Within HSEsol, SnBa2OS3 (Immm) is found to have a calculated energy gap of 1.54 eV.
AlIn2ScN4 (I4/mmm) was studied in r2SCAN, where its calculated energy gap equals 1.44 eV.
C18H16Cl2N4Pd (P-1) (at a pressure of 1 GPa) was studied in HSE06+D3, where its calculated energy gap equals 4.20 eV.
Al3Ag5 (P3m1) was studied in HISS, where its calculated energy gap equals 0.00 eV.
Within LDA, CuH (P63mc) (under biaxial strain of -2.4% in the (0001) plane) is found to have a calculated energy gap of 0.18 eV.
TaZr3Sb2As2 (P-6m2) was studied in LDA, where its calculated energy gap equals 0.00 eV.
Cu8V (I4/mmm) (under uniaxial strain of +4.5% in the [001] direction, other dimensions fixed) was studied in r2SCAN (remark: not the ground state), where its calculated energy gap equals 0.00 eV.
Within evGW0@PBEsol, Zn2Cd2SeTe3 (P-4m2) is found to have a calculated energy gap of 1.51 eV.
Within r2SCAN, ZnSc6Te2 (P-62m) is found to have a calculated energy gap of 0.00 eV.
Within r2SCAN, FePt3Ni2 (Cmmm) is found to have a calculated energy gap of 0.00 eV.
Within N12-SX, TiZrSi4 (P-1) (shear strain of +1.5% between the [100] and [010] directions) is found to have a calculated energy gap of 0.00 eV.
Within DD-PBE0, BiLuO4 (I41/amd) is found to have a calculated energy gap of 2.35 eV.
Within TASK, AgSe (I4/m) (under uniaxial strain of -1.2% in the [001] direction) is found to have a calculated energy gap of 0.00 eV.
NiO (Fm-3m) (-0.8% biaxial strain in the (001) plane) was studied in r2SCAN (remark: not the ground state), where its calculated energy gap equals 0.62 eV. In the lab, unstrained NiO (NaCl type, Fm-3m) shows a band gap of 4.0 eV.
Co6Hf3B3Si2Ge (Fmm2) (under biaxial strain of -2.25% in the (001) plane) was studied in HISS, where its calculated energy gap equals 0.00 eV.
Within HSE12, tetragonal perovskite MnKF3 (I4/mcm) (remark: not the ground state) is found to have a calculated energy gap of 4.60 eV.
C10H12O8 (P-1) (at a pressure of 1 GPa) was studied in PBEsol+D3(BJ), where its calculated energy gap equals 2.93 eV.
ZnAu4 (I4/mmm) was studied in WC, where its calculated energy gap equals 0.00 eV.
NbTiLu2O7 (Cmcm) was studied in mBJ, where its calculated energy gap equals 2.07 eV.
Within HSE12, Zn4RbP3 (R-3m) (constrained to the KZn4P3 lattice) is found to have a calculated energy gap of 1.21 eV.
Within HSE06, Nb5Ba2O9 (P4/mmm) (under biaxial strain of +1% in the (001) plane) is found to have a calculated energy gap of 0.00 eV.
PtTi3Si4 (Pm) (under uniaxial strain of +1.5% in the [001] direction) was studied in PBEsol, where its calculated energy gap equals 0.00 eV.
Within DD-r²SCANH, orthorhombic PbCsBr3 (under uniaxial strain of -2% in the [001] direction) is found to have a calculated energy gap of 4.61 eV.
Within v2-sregTM, Hf9Mg2CaC3 (P-3m1) is found to have a calculated energy gap of 0.00 eV.
Within mBJ, BiLi7O6 (R3) is found to have a calculated energy gap of 3.59 eV.
U2N2Te (P-3m1) was studied in r2SCAN, where its calculated energy gap equals 0.00 eV.
Within r2SCAN, V2B (I4/mcm) is found to have a calculated energy gap of 0.00 eV.
AlAgSe2 (Amm2) was studied in PBEsol (remark: doubtful: it relaxed to a cell whose proportions differ from the given one's by over 8%), where its calculated energy gap equals 0.00 eV. In the lab, AlAgSe2 (I-42d) shows a band gap of 2.7 eV (powder, diffuse reflectance).
Within RS-DDH, AlB4N5 (I-4m2) is found to have a calculated energy gap of 5.32 eV.
Within HSE06+D3(BJ), C14H10N4S4 (P-1) (at 1 GPa) is found to have a calculated energy gap of 0.00 eV.
Within HSE12s+SOC, Zn3Ir2Y (P6/mmm) is found to have a calculated energy gap of 0.00 eV.
Within RS-DDH, KNiO6I (P312) (+2.4% uniaxial strain along [0001]) is found to have a calculated energy gap of 3.61 eV.